[r2SCAN] Zr₅CN₄ (C2/m): volume = 12.3 Å³/atom
[r2SCAN] RbAuSn₁₅Te₁₅ (P1): density = 6.27 g/cm³, energy above competing phases = 30 meV/atom, cohesive energy = 3.00 eV/atom
[r2SCAN] Mg2RhB6 (Pbam), (041) surface: work function = 4.10 eV
[r²SCAN+D4] Ra₂P(110) slab (I4̄2d): surface energy = 0.42 J/m2
[r²SCAN+rVV10] MgCd₇Te₈ (F4̄3m): volume = 34.4 Å³/atom
[r2SCAN] Rh₃PdIn₄ (I4/mmm): volume = 16.7 Å³/atom
[r2SCAN] KSc₃As₂Te₂ (R3̄m): net magnetic moment = 0.00 μB/atom
[r2SCAN] CaW₄Ru₄₅Os₆ (P6̄m2): net magnetic moment = 0.00 μB/atom
[r2SCAN] Mg₅Rh₄Hg₂ (P4/mmm): formation energy = -0.39 eV/atom
[r2SCAN] ScGe4Te2 (R-3m): formation energy = -0.48 eV/atom
[HSE06] Li3FeN2 (Ibam): calculated least direct gap = 3.40 eV
[r2SCAN] Ni₉Be₂Ge₂As₂ (Fmm2): density = 8.28 g/cm³, energy above competing phases = 42 meV/atom, cohesive energy = 4.48 eV/atom, states at Fermi level = 0.34 per eV per atom
[r2SCAN] FeZn₂(110) slab (P4/mmm): work function = 4.05 eV
[r2SCAN] KBa₃Sr₄Ir₄Ta₄O₂₄ (P3̄m1): shear modulus = 62 GPa, Young's modulus = 166 GPa
[r²SCAN+rVV10] zircon-type LuVO₄ (I4₁/amd): volume = 12.6 Å³/atom; vs measured: volume = 12.80 Å³/atom (298 K, diffraction)
[r²SCAN+U+rVV10] Tl₂Cu₃SnO₆(0001) slab (P3̄m1): surface energy = 0.26 J/m2
[r2SCAN] La₂AlIrO₆(100) slab (P2₁/c): surface energy = 1.63 J/m2
[the study of doping limits (r²SCAN, against HSE06's band edges)] emplectite (BiCuS₂): p-type doping limit above the valence-band top = -0.02 eV, n-type doping limit below the conduction-band bottom = 0.29 eV
[r2SCAN] LuHfN2 (Fd-3m), neutral N vacancy, N-rich: formation energy = 4.42 eV
[r²SCAN+rVV10] Na₂SiAs₂ (Ibam): volume = 23.5 Å³/atom
[r2SCAN] CdZrSn₅O₁₃(001) slab (C2/m): ionization energy = 7.27 eV
[r2SCAN] Mn₅Ga₁₂(111) slab (Amm2) (remark: perhaps lowered by a distortion): surface energy = 0.94 J/m2
[r2SCAN] Hf₇WC₈ (Fm3̄m): bulk modulus = 264 GPa
[r²SCAN, initial state alone] Mg₂W₃N₅ (P6̄m2), element: N: mean initial-state estimate of the N 1s binding energy = 398.38 eV, range of the initial-state estimates of N 1s over the sites = 1.60 eV
[RPBE] KAg₂Au₃(101̄0) slab (P6/mmm) (remark: relaxed again to a volume 8% larger than its try's): adsorption energy of NH3 by RPBE = -0.31 eV
[r2SCAN] Fe₃B₂(301) slab (P4/mbm): surface energy = 2.80 J/m2
[r²SCAN+rVV10] Mg₄TeSe₃ (Pm3̄m): volume = 21.8 Å³/atom
[r²SCAN+rVV10] As₇Cl₃ (P3̄): Young's modulus = 31 GPa
[r2SCAN] monazite-type NdAsO₄: formation energy = -2.56 eV/atom
[r2SCAN] YBiAl₂O₆ (Pmc2₁): volume = 10.5 Å³/atom
[HSE06] Ca2LaCd2Ge2O8(AsO4) (Ibca): calculated band gap = 3.94 eV
[r²SCAN+rVV10] MoTeSe (P6₃mc): density = 7.29 g/cm³, energy above competing phases = 24 meV/atom, cohesive energy = 4.24 eV/atom